Computed values

PET-MAD-S 1.6 (machine-learned potential) run on HfSnS2 [R-3m, no. 166] finished: single-crystal elastic constant C44 = 9.10 GPa, νH = 0.293
PBE0-1/3 run on CdHg3SeS3 [R3m, no. 160] finished: calculated energy band gap = 1.83 eV
rev-vdW-DF2 run on L12 Fe3Pt [Pm-3m], Ir substituting for Pt, 1 in 8 finished: density of states within about 0.4 eV of the Fermi energy = 1.269 states/eV per atom, spin polarization near the Fermi level = -38.02 %, total spin magnetic moment of the cell = 66.39 Bohr magnetons, maximum spin magnetic moment on a single atom = 2.665 Bohr magnetons
HSE run on 2H-barium nickel trioxide [P63/mmc, no. 194], Ba-site Sc, 1-in-6 replacement finished: calculated largest Eg near the Fermi energy = 3.013 eV, calculated occupied-unoccupied gap = 3.013 eV, total spin magnetic moment of the cell = 1 Bohr magnetons, maximum spin magnetic moment on a single atom = 0.888 Bohr magnetons
HSE run on ZnAl2SnN4 [Pm], neutral Sn vacancy, 32-atom cell finished: total spin magnetic moment of the cell = 4 Bohr magnetons, maximum spin magnetic moment on a single atom = 0.790 Bohr magnetons
r²SCAN run on MgZnO2 [Pna21] finished: calculated energy band gap = 2.71 eV; vs lab value: MgZnO2 (alloy, P63mc): band gap = 4.5 eV (film)
GGA-PBEsol run on CuAl4 [R-3m, no. 166] finished: density of states within about 0.2 eV of the Fermi energy = 0.373 states/eV per atom, G_Hill = 36.86 GPa, polycrystalline Young's modulus (Hill) = 97.87 GPa, single-crystal elastic constant C11 = 140.8 GPa, single-crystal elastic constant C12 = 66.79 GPa, single-crystal elastic constant C13 = 68.56 GPa
r²SCAN+D3(BJ) run on CaSb2O4 [C2/m, no. 12], sheet, 2-layer finished: mean nearest-neighbor separation = 2.009 Å, thickness t measured between outermost atomic centres = 15.57 Å, avg. interlayer spacing = 9.419 Å
r²SCAN run on orthorhombic CaVO3 [Pnma], Cl substituting for O (5-fold site), 4.17% Cl finished: unit cell dimension a = 5.491 Å, lattice constant b = 7.506 Å, lattice parameter c = 5.385 Å, average nearest-neighbor distance at the 2-coordinate dopant site = 2.292 Å, volume change per atom = 4.947 %
r²SCAN+SOC run on Ca2Pt3AlGe4 [P-4m2, no. 115], neutral Ca interstitial, 30-atom supercell, referenced to the pure elements (remark: doubtful: it includes the strain energy of another functional's geometry) finished: energy of formation = 2.48 eV
HISS+SOC run on Sc2PtPd, (110) film, thickness ~9 Å, Ni replacing the outermost Pd atoms finished: density of states within about 0.2 eV of the Fermi energy = 0.419 states/eV per atom
PET-OMat-S (machine-learned potential) run on CuIrPt2Ni4Al8 [C2/m, no. 12] finished: bulk modulus = 164 GPa